First-principles data

Zr4NiGa [P4/mcc] (at 3 GPa) was studied in PBEsol, where its mean atomic volume equals 18.3 A^3/atom.
Within SevenNet-0 (machine-learned potential), InB3P3As [Cm] (under an applied pressure of 4 GPa) is found to have a mean atomic volume of 14.3 A^3/atom.
Within r²SCAN, BaCaMg4Sb4 [Cmme] is found to have a mean atomic volume of 29.6 A^3/atom.
La2PdNiSn2 [P-6m2] was studied in AM05, where its mean atomic volume equals 23.3 A^3/atom.
Within rev-vdW-DF2, Pb2BiTaO6 [C2/m] ((100) biaxial strain, ε = -2%) is found to have a mean atomic volume of 15.1 A^3/atom.
TiRhCoIn [I-4m2] was studied in PET-OMat-S (machine-learned potential), where its mean atomic volume equals 15.1 A^3/atom.
Within PET-OMAD-S (machine-learned potential), Ba2AgPd3Al4 [P-4m2] is found to have a mean atomic volume of 21.3 A^3/atom.
ScGaN2 [P3m1] (at 6 GPa) was studied in PBEsol, where its mean atomic volume equals 12.3 A^3/atom.
Li2RhGa [F-43m] (+1.2% biaxial strain in the (001) plane) was studied in N12, where its mean atomic volume equals 13.0 A^3/atom. Experiment gives unstrained Li2RhGa (F-43m) a volume of 13.72 Å³/atom (diffraction).
Within rev-vdW-DF2, Kr (krypton) [P6_3/mmc] (under an applied pressure of 4 GPa) is found to have a mean atomic volume of 32.0 A^3/atom.
Within PET-OMAD-S (machine-learned potential), TiCu2Ga5 [I4/mmm] ((001) biaxial strain, ε = -0.5%) is found to have a mean atomic volume of 14.1 A^3/atom.
Within PBEsol, HfScCu2Si2 [P2_1/m] ((100) biaxial strain, ε = -1.2%) is found to have a mean atomic volume of 14.8 A^3/atom.